compound  symmetry  method  atomic volume [Å³ per atom]  measured
VMnAlB2 (vanadium manganese aluminum boride)  Amm2  SevenNet-0 (machine-learned potential)  9.7  -
ilmenite MgSnO3  -  rigid-ion Morse (force field)  11.5  -
AlIn3N4 (aluminum indium nitride)  P-43m  GFN1-xTB (tight binding)  16.0  -
BaSrTi2O6 (barium strontium titanium oxide)  R3m  RPBE  13.4  -
CdHgSSe  R3m  DFT-LDA  26.4  -
B2 MgAu  Pm-3m  r2SCAN meta-GGA  17.4  volume = 17.31 Å³/atom (diffraction)
Bi5SbTe9  Cm  r2SCAN+D3(BJ)  34.6  -
RuAg intermetallic  R-3m  DFT (PBEsol)  14.8  -
Ti3NbN4 (titanium niobium nitride)  R-3m  DFT-LDA  9.4  -
alpha-quartz SiO2  P3221  PET-OMat-S (machine-learned potential)  13.3  volume = 12.58 Å³/atom (diffraction)
NaLiCl2 (sodium lithium chloride)  R-3m  DFT (PBEsol)  19.0  -
IrNi2Pt2Al5  Cm  MACE-MPA-0 (machine-learned potential)  14.8  -
HfSnSi2O8  I-4m2  MACE-MPA-0 (machine-learned potential)  11.0  -
BaCaTi2O6 (barium calcium titanium oxide)  Cm  DFT-LDA  11.8  -
HfZrO4 (hafnium zirconium oxide)  P21/m  DFT (PBE)  11.4  -
tetragonal PbTiO3  -  DFT (PBEsol)  12.6  volume = 12.66 Å³/atom (90 K, diffraction)